When Cu₂₁Ir₂Ag in P2/m, No. 10 is calculated with HSE12, the atomic volume is 12 Å3/atom.
We ran WC on Ni₄W in I4/m, No. 87 and found that its DOS within ~0.2 eV of E_F is 0.935 states/eV per atom.
We ran B1WC on CdPb₃Se₄ in Amm2, No. 38 (at the lattice parameters of Pb₃CdS₄) and found that its theoretical lowest direct bandgap is 1.094 eV.
We ran PET-OMat-S (machine-learned potential) on NiPdCo₂Pt₄ in Amm2, No. 38 and found that its atomic volume is 14 Å3/atom.
When Hf5S2Se8 in C2/m is calculated with r2SCAN+rVV10, the theoretical lowest direct bandgap is 0.899 eV.
When CS₂ (carbon disulfide) in P4₂/mnm, No. 136 is calculated with LDA, the lowest optical phonon frequency at Γ (imaginary shown as negative) is 50.83 cm-1.
When AuRu₄Ta in F4̄3m, No. 216 is calculated with PBEsol, the DOS within ~0.2 eV of E_F is 1.377 states/eV per atom, the isotropic shear modulus μ (Hill approximation) is 75.01 GPa, the Young's modulus (Voigt–Reuss–Hill average) is 206.2 GPa, the single-crystal elastic constant C11 is 361.0 GPa, the single-crystal elastic constant C12 is 230.1 GPa and the single-crystal elastic constant C44 is 82.19 GPa.
We ran optB88-vdW on FeOI in P2/c, No. 13 (remark: doubtful: the gap is so narrow that the bands may be crossed or inverted) and found that its theoretical bandgap is 0.1 eV.
When Al₅P₂AsSb₂ in R3m, No. 160 (R3m-type order, 14% pairs of dissimilar atoms) is calculated with r2SCAN, the ΔE relative to the R3m ordered structure (29% unlike pairs) is -0.445 meV per atom.
When Cd₅MgS₆ in C222, No. 21 is calculated with PBEsol, the bulk modulus B is 61 GPa.
We ran GFN1-xTB (tight binding) on HfSi₅N₈ in I4̄, No. 82 (remark: doubtful: the cell is unstable against strain in DFT) and found that its isotropic shear modulus μ (Hill approximation) is 66.24 GPa, its Young's modulus (Voigt–Reuss–Hill average) is 177.9 GPa, its single-crystal elastic constant C11 is 252.6 GPa, its single-crystal elastic constant C12 is 170.4 GPa, its single-crystal elastic constant C13 is 152.8 GPa and its single-crystal elastic constant C33 is 246.5 GPa.
When CoOsZr₂ in R3̄m, No. 166 ((110) in-plane biaxial strain of +3%, no out-of-plane cell relaxation) is calculated with PBEsol (remark: not the ground state), the net magnetization is 0.0 μB per atom.
When Ti3VS6Se2 in P3m1 (on the lattice of W3VS6Se2) is calculated with rVV10, the DOS within ~0.4 eV of E_F is 0.474 states/eV per atom, the spin polarization near E_F is -2.64 % and the largest atomic spin magnetic moment is 0.842 μ_B.
We ran PET-OMat-S (machine-learned potential) on Y3Ge7 in Cmmm (+3.6% biaxial strain in the (001) plane) and found that its atomic volume is 22 Å3/atom.
We ran SevenNet-l3i5 (machine-learned potential) on AlInPAs in P3m1, No. 156 and found that its E_form is -0.4 eV per atom.
When SnO2 (Pbcn) is measured, the band gap is 3.74 eV (film, optical transmission). When columbite-type tin dioxide ((100) in-plane biaxial strain of -4.5%, no out-of-plane cell relaxation) is calculated with optB88-vdW, the theoretical bandgap is 2.0 eV.